Computed values

| Compound | Symmetry | System | observed | Method | Result |
|---|---|---|---|---|---|
| HfTiSn₃S₅Se₅ | P3m1 | (0001) biaxial strain, ε = -1.5% | - | PBE+D3(BJ) | a 3.627 angstrom; lattice parameter c 29.67 angstrom; theoretical density 5.588 g/cm3; mean nearest-neighbour distance 2.587 angstrom; shortest Se nearest-neighbour distance 2.664 angstrom; distance from Se to its farthest first-shell neighbor 2.677 angstrom |
| Fe2Co3Ni3 | P-4m2 | - | - | DFT (PBEsol) | a 3.516 angstrom; lattice parameter c 6.899 angstrom; theoretical density 9.046 g/cm3; mean nearest-neighbour distance 2.456 angstrom |
| SnSiO₄ | P2 | (001) biaxial strain, ε = +1% | - | DFT (PBE) | a 5.912 angstrom; cell parameter along the b axis 5.195 angstrom; lattice parameter c 9.436 angstrom; theoretical density 3.625 g/cm3; mean nearest-neighbour distance 1.724 angstrom; shortest Si nearest-neighbour distance 1.623 angstrom |
| TiVO₄ | I-4m2 | (110) biaxial strain, ε = -3% | - | DFT (PBE) | a 3.776 angstrom; lattice parameter c 9.289 angstrom; theoretical density 4.090 g/cm3; mean nearest-neighbour distance 1.921 angstrom; shortest Ti nearest-neighbour distance 1.928 angstrom; distance from Ti to its farthest first-shell neighbor 2.004 angstrom |
| NbW | Cmmm | - | - | DFT (PBE) | a 3.239 angstrom; cell parameter along the b axis 4.562 angstrom; lattice parameter c 4.588 angstrom; theoretical density 13.56 g/cm3; mean nearest-neighbour distance 2.797 angstrom |
| SrVSb₂ | I4/mmm | - | - | DFT (PBEsol) | a 4.188 angstrom; lattice parameter c 23.70 angstrom; theoretical density 6.105 g/cm3; mean nearest-neighbour distance 2.924 angstrom; shortest Sb nearest-neighbour distance 2.715 angstrom; distance from Sb to its farthest first-shell neighbor 2.962 angstrom |
| Pd₂RuNiGe₂ | P-6m2 | under 2.5 GPa | - | DFT (PBEsol) | a 4.162 angstrom; lattice parameter c 5.399 angstrom; theoretical density 10.62 g/cm3; mean nearest-neighbour distance 2.479 angstrom; shortest Ni nearest-neighbour distance 2.403 angstrom; distance from Ni to its farthest first-shell neighbor 2.739 angstrom |
| brookite titanium dioxide | Pbca | (001) biaxial strain, ε = -0.5% | TiO2 (Pbca): a = 5.138 Å (single crystal, 298 K, single-crystal X-ray diffraction, on the paper's own axes); unstrained TiO2 (brookite, Pbca): density = 4.17 g/cm³ (theoretical density) | DFT (PBEsol) | a 5.090 angstrom; cell parameter along the b axis 9.127 angstrom; lattice parameter c 5.474 angstrom; theoretical density 4.172 g/cm3; mean nearest-neighbour distance 1.872 angstrom; shortest O nearest-neighbour distance 1.855 angstrom |
| germanium monosulfide | - | free-standing 2D crystal | - | DFT (PBEsol) | a 3.752 angstrom; mean nearest-neighbour distance 2.379 angstrom; height difference Δz between the highest and lowest atoms 2.407 angstrom |
| L10 NiFe | P4/mmm | - | a = 2.533, c = 3.582 Å (tetrataenite, tetraauricupride type, primitive tetragonal cell, Z=1); NiFe (tetrataenite, P4/mmm): density = 8.28 g/cm³ | DFT (PBEsol) | a 2.467 angstrom; lattice parameter c 3.533 angstrom; theoretical density 8.847 g/cm3; mean nearest-neighbour distance 2.467 angstrom; shortest Ni nearest-neighbour distance 2.467 angstrom; distance from Ni to its farthest first-shell neighbor 2.483 angstrom |
| InGaCuO₄ | R3m | +1.5% [11-20] uniaxial strain | - | DFT (PBE) | a 3.419 angstrom; lattice parameter c 24.80 angstrom; theoretical density 6.121 g/cm3; mean nearest-neighbour distance 1.994 angstrom; shortest Cu nearest-neighbour distance 1.987 angstrom; distance from Cu to its farthest first-shell neighbor 2.149 angstrom |
| ZrFe₆Sn₆ | P6/mmm | - | - | DFT (PBE) | a 5.369 angstrom; lattice parameter c 8.918 angstrom |
| InGaAl₂Sb₄ | P-4m2 | +1% [110] uniaxial strain | - | DFT (PBE) | a 4.490 angstrom; lattice parameter c 12.60 angstrom; theoretical density 4.744 g/cm3; mean nearest-neighbour distance 2.726 angstrom; shortest Ga nearest-neighbour distance 2.715 angstrom; distance from Ga to its farthest first-shell neighbor 2.715 angstrom |
| HfMoCN | P3m1 | - | - | DFT-LDA | a 2.953 angstrom; lattice parameter c 5.699 angstrom; theoretical density 11.59 g/cm3; mean nearest-neighbour distance 2.186 angstrom |
| ZrVS₂Se₂ | Pm | - | - | PBE+D3(BJ) | a 5.761 angstrom; cell parameter along the b axis 3.476 angstrom; lattice parameter c 6.031 angstrom; theoretical density 5.008 g/cm3; mean nearest-neighbour distance 2.458 angstrom; β angle of the conventional unit cell 90.03 deg |
| LuSc₂Mn₃O₉ | P6₃cm | - | - | PBE+U | a 5.964 angstrom; lattice parameter c 11.36 angstrom |